Calculated properties

When a (110)-oriented surface of chalcopyrite CuInTe₂ (d_slab = 6.5 Å) is calculated with LDA, the electron affinity is 4.7 eV.
When tetragonal LaSi₂NbO₈ [I-4m2] is calculated with SevenNet-0 (machine-learned potential), the bulk modulus is 170 GPa.
When HfPtSi2 [Pmn21] is calculated with PET-OMat-S (machine-learned potential), the energy of formation is -0.6 eV/atom.
When KBrF6 [R-3] is calculated with HSE06@PBE, the calculated smallest direct gap is 5.261 eV.
When a free-standing 2D crystal of monoclinic ZrSnS₄ [P2/m] (1L nanosheet) is calculated with LDA (remark: doubtful: it includes the strain energy of another functional's geometry), the energy of formation is -1.0 eV/atom.
When Ba2TiMoO6 [P4/mmm] is calculated with LDA, the density of states within about 0.4 eV of the Fermi level is 0.247 states/eV per atom.
We ran MS2 on antimony replacing sulfur (Sb_S) (site 1 of 3) in monoclinic Pb₃Sn₂S₅ [C2/m] (1 of 15 replaced) (remark: doubtful: it includes the strain energy of another functional's geometry) and found that its substitution energy is 1.2 eV.
When the (11-20) surface of GaAlNAs [R3m] (5.4 Å film) is calculated with MACE-MPA-0 (machine-learned potential), the surface energy is 0.5 J/m2.
When a (110)-oriented surface of L21 Ru₂FeSn (d_slab = 6.5 Å) is calculated with r²SCAN (remark: doubtful: it includes the strain energy of another functional's geometry), the surface energy is 2.0 J/m2.
When a neutral arsenic-site vacancy (V_As) in trigonal CaMg₂As₂ [P-3m1] (vs. pure elements, 30 atoms/cell) is calculated with GGA-PBEsol (remark: doubtful: it includes the strain energy of another functional's geometry), the defect formation energy is 3.6 eV.
When a (110)-oriented surface of tetragonal IrNiCuAl₃ [P4mm] (d_slab = 6.3 Å) is calculated with GGA-PBE, the density of states within about 0.2 eV of the Fermi level is 0.553 states/eV per atom.
When Sc3AlN4 [R-3m] is calculated with GGA-PBE, the lattice constant a is 3.128 Å and the lattice constant c is 30.49 Å.
When yttrium replacing hafnium (Y_Hf) in cubic Laves phase HfW₂ (1 of 8 replaced) is calculated with r²SCAN, the density of states within about 0.4 eV of the Fermi level is 0.474 states/eV per atom.
We ran GGA-PBEsol on trigonal SnGe₃ [P3m1] and found that its density of states within about 0.4 eV of the Fermi level is 0.117 states/eV per atom.
When a sheet of Fe2SeS is calculated with GGA-PBEsol, the work function is 4.6 eV.
When a (0001)-oriented surface of rhombohedral W₄Mo [R-3m] (d_slab = 9.1 Å) is calculated with PET-OMat-S (machine-learned potential), the surface energy is 3.6 J/m2.
We ran PBE+D3(BJ) on silicon replacing aluminum (Si_Al) (site 2 of 2) in trigonal GaAl₂N₃ [P3m1] (1 of 8 replaced) (remark: doubtful) and found that its net spin moment of the cell is 0.003 μB and its largest spin moment on one atom is 0.001 μB.
We ran GGA-PBEsol on tetragonal Ag₂InGaTe₄ [I-4] (remark: doubtful: it includes the strain energy of another functional's geometry) and found that its energy of mixing from AgInTe2 and AgGaTe2 in the I-42d structure is 1.607 meV/atom.
When the (001) surface of thenardite (Na2SO4) [Fddd] (15.4 Å film) is calculated with HSE06@PBE, the electron affinity is 1.7 eV.
When In2GaTe2Se [P3m1] is calculated with SevenNet-l3i5 (machine-learned potential), the lowest optical phonon at the zone centre (negative if imaginary) is 51.72 cm⁻¹.
When NaLuS2 [R-3m] is calculated with GGA-PBEsol, the lattice constant a is 3.852 Å and the lattice constant c is 19.76 Å. Experimentally, it has a = 3.887, c = 19.706 Å (diffraction).
We ran GGA-PBE on Ag substituting for Mg (next to 1 S and 3 Se) in Mg2Cd4S5Se [P3m1] (1 in 6) (remark: doubtful: the moment doesn't fit the electron count, so bands are partly filled on this k-mesh) and found that its net spin moment of the cell is 0.556 μB and its largest spin moment on one atom is 0.092 μB.
We ran PET-OMat-S (machine-learned potential) on orthorhombic Al₄PAs₂Sb [Cmmm] and found that its bulk modulus is 76 GPa.
We ran optB88-vdW on a (10-10)-oriented surface of hexagonal Ta₂NbN₃ [P-62m] (d_slab = 13.5 Å) and found that its work function is 4.6 eV.
When tetragonal SrHfO₃ [I4/mcm] is calculated with SevenNet-l3i5 (machine-learned potential), the volume is 14 Å³/atom.
We ran HSEsol on double perovskite Ba2ScNbO6 [Fm-3m] and found that its calculated widest gap near the Fermi level is 4.205 eV and its calculated gap between filled and empty levels is 4.205 eV.
We ran r²SCAN on monoclinic Mn₃As₂ [C2/m] and found that its net moment is 2.3 μB/atom. When it is measured, the saturation moment per atom is 0.1938 μB (magnetometry).
We ran AM05 on rock salt ZrN [Fm-3m] and found that its density of states within about 0.2 eV of the Fermi level is 0.322 states/eV per atom and its mean Fermi velocity is 10.54 10⁵ m/s.
We ran PET-OMat-S (machine-learned potential) on the (111) surface of L12 Ni3Fe [Pm-3m] (8.2 Å film) and found that its surface energy is 2.1 J/m2.
When the (010) surface of Li2MnO2F [Cc] (13.1 Å film) is calculated with LDA+U (remark: doubtful: it includes the strain energy of another functional's geometry), the surface energy is 1.7 J/m2.
We ran GGA-PBE on the (100) surface of KAg3Se2 [C2/m] (22.6 Å film) and found that its mean distance to the nearest neighbour is 2.789 Å, its distance between the film's outermost nuclei is 21.19 Å and its shortest distance between two atoms is 2.543 Å.
When the (100) surface of TaNbO5 [Pmn21] (9.6 Å film) is calculated with HSE06@PBE, the electron affinity is 3.4 eV.